{"compound": "AsI3", "system": "sheet", "method": "LDA", "conduction-band effective mass [m_e]": 0.30}
{"compound": "wurtzite BeSe", "space_group": "P63mc", "system": "(0001)-plane biaxial strain: -1.5%", "method": "MACE-MPA-0 (machine-learned potential)", "atomic volume [Å3/atom]": 17.5}
{"compound": "NiPdSi", "space_group": "F-43m", "method": "SCAN", "average DOS within approximately ±0.2 eV of the Fermi level [states/eV per atom]": 0.630, "Fermi velocity averaged over the Fermi surface [10⁵ m/s]": 4.800}
{"compound": "Mg3Ge", "space_group": "P63/m", "method": "PBEsol", "enthalpy of formation [eV atom⁻¹]": -0.09}
{"compound": "anti-NiAs-type NbN", "system": "(10-10)-plane biaxial strain: -2%", "method": "PBEsol", "atomic volume [Å3/atom]": 10.1, "measured": "unstrained NbN (P63/mmc): volume = 10.55 Å³/atom (diffraction)"}
{"compound": "HgSnCO", "space_group": "R3m", "method": "PBE", "enthalpy of formation [eV atom⁻¹]": 0.13}
{"compound": "Cd3ZnS4", "space_group": "P-43m", "system": "pressurized to 4.5 GPa", "method": "PET-MAD-S 1.6 (machine-learned potential)", "atomic volume [Å3/atom]": 22.3}
{"compound": "EuGe2-type CaSi2", "space_group": "P-3m1", "method": "PBEsol", "volumetric mass density [g/cm³]": 2.557, "⟨d_NN⟩ [Å]": 2.588, "cell length a [Å]": 3.878, "c lattice constant [Å]": 4.800, "min. NN distance for Ca [Å]": 2.996, "measured": "a = 3.85, c = 5.2 Å (diffraction); CaSi2 (R-3m): density = 2.5 g/cm³ (298 K)"}